With AM05, we obtain for Co3Pt2 (space group P-3m1) (-0.75% biaxial strain in the (0001) plane) a magnetic moment per atom of 1.08 μ_B/atom.

With GGA-PBEsol, we obtain for cubic perovskite barium ruthenium trioxide (space group Pm-3m, cubic) a magnetic moment per atom of 0.29 μ_B/atom. As measured, it has a saturation moment per atom of 0.16 μB (3C cubic perovskite).

Calculations on tetragonal Cr$_{2}$Co$_{3}$ (space group I4/mmm, tetragonal) (at 20 GPa) with GGA-PBEsol (remark: doubtful) yield a magnetic moment per atom of 0.03 μ_B/atom.

With SOGGA11, we obtain for Sc6ZrTi (space group Pmm2) a magnetic moment per atom of 0.11 μ_B/atom.

Calculations on tetragonal EuRuAs (space group P4/nmm, tetragonal) with rVV10+SOC yield a magnetic moment per atom of 2.41 μ_B/atom.

With HSE06 hybrid DFT, we obtain for tetragonal Rb$_{2}$VF$_{4}$ (space group I4/mmm, tetragonal) (parallel (FM) spin order) a magnetic moment per atom of 0.43 μ_B/atom.

Calculations on orthorhombic CoPt$_{2}$AgAl$_{4}$ (space group Pmmm, orthorhombic) with r2SCAN meta-GGA yield a magnetic moment per atom of 0.14 μ_B/atom.

Calculations on CrAg5 (space group Cmmm) with r2SCAN meta-GGA yield a magnetic moment per atom of 0.74 μ_B/atom.

Calculations on L12-ordered Fe$_{3}$Pt ((111)-plane biaxial strain: +1%) with GGA-PBEsol yield a magnetic moment per atom of 2.11 μ_B/atom. When unstrained Fe0.75Pt0.25 (Pm-3m) is measured, the saturation moment per atom is 2.15 μB.

With HSE06 hybrid DFT, we obtain for trigonal Mn$_{2}$NiO$_{8}$ (space group P-3, trigonal) (spin spiral with a rotation angle of 120°) a magnetic moment per atom of 0.00 μ_B/atom.

With AM05+U, we obtain for rhombohedral DyAgSe$_{2}$ (space group R-3m, rhombohedral) (remark: doubtful: the run may have ended in a false, metastable or unconverged electronic or spin state) a magnetic moment per atom of 1.21 μ_B/atom.

Calculations on monoclinic MoPt$_{2}$Se$_{3}$Te$_{3}$ (space group Cm, monoclinic) with rev-vdW-DF2 yield a magnetic moment per atom of 0.11 μ_B/atom.

Calculations on Cr2ZrTiN4 (space group C2/m) (spins 120° spiral) with GGA-PBEsol yield a magnetic moment per atom of 0.00 μ_B/atom.

With r2SCAN meta-GGA, we obtain for monoclinic gadolinium orthoniobate (GdNbO$_{4}$) (space group C2/c, monoclinic) (ε_[010] = +2%, uniaxial) a magnetic moment per atom of 1.17 μ_B/atom.

With r2SCAN meta-GGA, we obtain for tetragonal V$_{4}$FeO$_{4}$ (space group I4/m, tetragonal) a magnetic moment per atom of 0.26 μ_B/atom.

Calculations on 1T-vanadium(IV) selenide (at 1.5 GPa) with HSEsol yield a magnetic moment per atom of 0.36 μ_B/atom.

With r2SCAN meta-GGA, we obtain for rhombohedral manganous oxide (MnO) (space group R-3m, rhombohedral) a magnetic moment per atom of 0.00 μ_B/atom.

With GGA-PBEsol, we obtain for BaLaFe4O7 (space group I-4) a magnetic moment per atom of 1.31 μ_B/atom.

With DD-r2SCANH, we obtain for trigonal MgMnTeO$_{6}$ (space group P312, trigonal) (remark: not the ground state) a magnetic moment per atom of 0.33 μ_B/atom.

With r2SCAN meta-GGA, we obtain for rhombohedral La$_{2}$NiVO$_{6}$ (space group R-3, rhombohedral) (at 3 GPa) a magnetic moment per atom of 0.10 μ_B/atom.

With GAM, we obtain for cubic Co$_{3}$Ge (space group Fm-3m, cubic) a magnetic moment per atom of 1.15 μ_B/atom.

Calculations on Rb3ReH6 (space group Fm-3m) with SCAN yield a magnetic moment per atom of 0.20 μ_B/atom.

Calculations on trigonal Ta$_{2}$Re$_{2}$STe$_{7}$ (space group P3m1, trigonal) with GGA-PBEsol yield a magnetic moment per atom of 0.05 μ_B/atom.

With r2SCAN meta-GGA, we obtain for CsOsBr6 (space group R-3m) (at 4 GPa) a magnetic moment per atom of 0.38 μ_B/atom.

Calculations on tetragonal TiAgCo$_{2}$ (space group P4/mmm, tetragonal) with DFT-LDA yield a magnetic moment per atom of 0.19 μ_B/atom.

With DFT-LDA, we obtain for rhombohedral BiFeO3 (space group R3c) (+4.5% shear strain between [1-100] and [0001]) a magnetic moment per atom of 0.00 μ_B/atom. In the lab, BiFeO3 (perovskite) shows a saturation moment per atom of 0.01 μB (in a saturating field, 5 K, weak ferromagnetism of canted antiferromagnet, epitaxial film, SQUID magnetometry).

With GGA-PBEsol, we obtain for rhombohedral Sr$_{2}$La$_{2}$NiW$_{2}$O$_{12}$ (space group R-3m, rhombohedral) a magnetic moment per atom of 0.11 μ_B/atom. As measured, Sr2La2NiW2O12 (R-3) has a saturation moment per atom of 0.1016 μB (powder, 2 K, SQUID saturation magnetization).

Calculations on rhombohedral Zr$_{2}$IrCo (space group R-3m, rhombohedral) (under +0.75% shear between [110] and [001]) with GGA-PBEsol yield a magnetic moment per atom of 0.00 μ_B/atom.

Calculations on tetragonal Fe$_{3}$CoPd$_{2}$Ni$_{6}$ (space group P4mm, tetragonal) ((110)-plane biaxial strain: +1%) with HSEsol yield a magnetic moment per atom of 1.45 μ_B/atom.

With mBEEF, we obtain for CoNi3Cu2 (space group P3m1) (+1.2% uniaxial strain along [11-20]) a magnetic moment per atom of 0.62 μ_B/atom.

Calculations on Rh5Co (space group P-3m1) (+1% biaxial strain in the (0001) plane) with rVV10 yield a magnetic moment per atom of 0.35 μ_B/atom.

Calculations on tetragonal Rb$_{2}$MgMnF$_{6}$ (space group P4/mmm, tetragonal) with GGA-PBEsol (remark: not the ground state) yield a magnetic moment per atom of 0.50 μ_B/atom.